Calculated properties

crystal & symmetry & case & method & remark & volume [Å³/atom] & experiment \\
\hline
Ge3Si13 & Cm & -0.8% biaxial strain in the (001) plane & Tersoff (force field) & - & 20.3 & - \\
ordered Sn0.5Ge0.5Te & No. 8 & (100) in-plane biaxial strain of -1% & PBEsol & - & 28.1 & - \\
AlCuTi & No. 156 & - & PBEsol & - & 14.4 & - \\
Ba2CuFe2O5 & Immm & - & PBE+U & - & 14.7 & - \\
CdI2-type SnSe2 & - & pressure: 2 GPa & PBE+D3(BJ) & - & 24.3 & SnSe2 (P-3m1) at ambient pressure: volume = 25.74 Å³/atom (diffraction) \\
NbTi9 & No. 187 & pressure: 20 GPa & CHGNet 0.3.0 (machine-learned potential) & - & 14.8 & - \\
monoclinic NbFeO4 & No. 13 & - & PBEsol & not the ground state & 10.8 & volume = 10.82 Å³/atom (diffraction) \\
Cd2Hg3S3Se2 & R3m & - & PBEsol & - & 26.6 & - \\
w-BN & P63mc & - & PBE & - & 6.0 & BN (F-43m): volume = 5.91 Å³/atom (diffraction) \\
HgCd3S2Se2 & No. 25 & (100) in-plane biaxial strain of +1.5% & Stillinger-Weber (force field) & - & 26.9 & - \\
WNbSe2Te2 & P3m1 & - & rev-vdW-DF2 & - & 23.7 & - \\
ordered Sc0.5Al0.5N & No. 123 & - & SevenNet-l3i5 (machine-learned potential) & - & 10.2 & - \\
Ni5Mn2 & No. 71 & - & PBE & - & 11.7 & - \\
Al3BP4 & No. 8 & - & PET-OMat-S (machine-learned potential) & - & 18.4 & - \\
Mn2GaB2 & Cmmm & - & SevenNet-l3i5 (machine-learned potential) & - & 9.3 & - \\
InGa5Al2Sb8 & Cm & - & PET-OMat-S+D3(BJ) (machine-learned potential) & - & 29.7 & - \\
HfW2Ta2C5 & No. 5 & pressure: 8 GPa & MACE-MPA-0 (machine-learned potential) & - & 11.1 & - \\
Zr4HfCN4 & No. 166 & +4.5% axial strain in the [0001] direction & LDA & - & 12.0 & - \\
H4NBr & No. 215 & - & LDA & - & 9.7 & volume = 10.67 Å³/atom (diffraction) \\
beta-Sn & - & - & r²SCAN & - & 27.6 & volume = 27.06 Å³/atom (298 K, diffraction) \\
La2RuAlO6 & P4/mmm & - & CHGNet 0.3.0 (machine-learned potential) & - & 11.9 & - \\
ordered Ga0.5Al0.5N & No. 6 & (100) in-plane biaxial strain of +0.75% & PBEsol & - & 9.0 & - \\
TiNi2Al & Fm-3m & - & PBEsol & - & 12.4 & - \\
Zr7Ba2O16 & No. 148 & - & rigid-ion Morse (force field) & - & 13.4 & - \\